Simulation summary

Formula, Space group, Case, Method, Remark, Result, experimental value
InGaAlSb3, P3m1, -, PET-OMat-S (machine-learned potential), -, enthalpy of formation -0.12 eV atom⁻¹, -
HfBaH6, R-3m, -, PBE, -, cell parameter a 3.604 Å; length of lattice vector c 19.65 Å; crystallographic density D_x 7.253 g cm⁻³; mean nearest-neighbour distance 2.041 Å; d_min(Hf–first shell) 1.963 Å; distance from Hf to its farthest first-shell neighbor 2.180 Å, -
FeNiCl4, C2/m, +1.6% uniaxial strain along [010], rev-vdW-DF2, -, net magnetization 1.00 μ_B/atom, -
Nb2Si3C3Sn2, R3m, -, optB86b-vdW, -, average DOS within approximately ±0.2 eV of the Fermi level 0.573 states/eV per atom, -
AgZn3, P-6m2, +3.6% biaxial strain in the (0001) plane, optB88-vdW, -, cell volume per atom 16.6 Å³/atom, -
Sc2Ge2S5, P-3m1, -, rVV10, -, hole effective mass (harmonic mean over directions) 0.593 mₑ; G_H 24.13 GPa; Hill-averaged Young's modulus 61.69 GPa; elastic modulus C11 110.1 GPa; elastic modulus C12 32.57 GPa, -
paraelectric NbLiO3, -, -, PBEsol, -, elastic modulus C33 267.9 GPa; elastic modulus C44 101.3 GPa, -
NbC, F-43m, -0.75% uniaxial strain along [111], PBEsol, -, theoretical energy gap 0.00 eV, "unstrained NbC (NaCl type, Fm-3m): band gap 0 eV (a metal, no gap)"
Cs2GeSnI6, P4/m, -, PET-OMat-S (machine-learned potential), -, bulk modulus K 16 GPa, -
Si4C3Ge, Pm, -1% biaxial strain in the (001) plane, PET-MAD-S 1.6 (machine-learned potential), -, energy relative to the unstrained structure 2.879 meV per atom; average in-plane stress (σ_xx + σ_yy)/2 (tensile > 0) -3.817 GPa, -
Ag2MgSiTe4, I-4, -, HSE06@PBE, -, theoretical energy gap 1.65 eV, -
Pb2ZrSnO6, P4mm, -, LDA, -, enthalpy of formation -2.15 eV atom⁻¹, -
ordered In0.25Al0.75P, P3m1, +3% biaxial strain in the (11-20) plane, PBE, -, lattice strain Δd/d_0 of the (11-20) planes -1.705 %, -
InZnScO4, R3m, -, MACE-MPA-0 (machine-learned potential), -, elastic modulus C44 52.46 GPa, -
CuNiPtMo9, P4mm, -, PW91, -, average DOS within approximately ±0.4 eV of the Fermi level 0.762 states/eV per atom, -
ZrSi3O8, Fmm2, +3% biaxial strain in the (100) plane, GLLB-SC, -, electron effective mass m* 1.20 mₑ, -
columbite TiO2, -, -1% uniaxial strain along [001], SevenNet-l3i5+D3(BJ) (machine-learned potential), -, softest optical mode frequency at q = 0 (negative if unstable) 131.4 1/cm, -
PbNa, P4/mmm, -, PBEsol, -, bulk modulus K 28 GPa, -
PdBaO2, P4/mmm, -, PBEsol, -, cell volume per atom 15.7 Å³/atom, -
MnLa2SbO7, Imma, -, r²SCAN, -, largest local spin magnetic moment μ_spin 3.840 Bohr magnetons, -
1T-PtSe2, P-3m1, at 3 GPa, PBE, -, average DOS within approximately ±0.2 eV of the Fermi level 0.239 states/eV per atom, -
hexagonal ReB2, -, at 8 GPa, r²SCAN, -, volumetric change -2.153 %, -
NaTlI2, P4/mmm, -, RPBE, doubtful, hole effective mass (harmonic mean over directions) 0.764 mₑ, -
ordered KCl0.5Br0.5, C2/m, +6.75% shear strain between [100] and [010], PBEsol, -, static dielectric constant κ 5.9, -
kyanite (Al2SiO5), -, -3% uniaxial strain along [001], PBEsol, -, electron effective mass m* 0.41 mₑ, -
Al2LuLaO6, I-42m, -, SevenNet-l3i5 (machine-learned potential), -, softest optical mode frequency at q = 0 (negative if unstable) -153.6 1/cm, -
TiZrN2O, Cc, -1% biaxial strain in the (001) plane, PBE, doubtful, electron effective mass m* 1.25 mₑ, -
alpha-quartz SiO2, -, +1% biaxial strain in the (0001) plane, r2SCAN+D3(BJ)-ATM, -, cell volume per atom 12.6 Å³/atom, unstrained SiO2 (P3221): volume 12.56 Å³/atom (diffraction)
ordered Cd0.2Zn0.8O, I-4m2, -, HSE06, -, "theoretical direct gap E_g,dir 1.860 eV", -
Ba2HfTiSe6, P-3m1, +2% uniaxial strain along [0001], MACE-MPA-0 (machine-learned potential), -, energy relative to the unstrained structure 2.569 meV per atom; longitudinal stress in uniaxial tension (+) or compression (−) 1.462 GPa, -
AlCsO2, Fd-3m, -, PBEsol, -, crystallographic density D_x 4.760 g cm⁻³; mean nearest-neighbour distance 2.160 Å; cell parameter a 8.121 Å; average distance from the Cs site to its 20 nearest neighbors 3.427 Å, a = 8.098 Å (diffraction)
monoclinic NbTe2, -, +0.8% biaxial strain in the (001) plane, r2SCAN+rVV10, -, average DOS within approximately ±0.2 eV of the Fermi level 0.394 states/eV per atom, -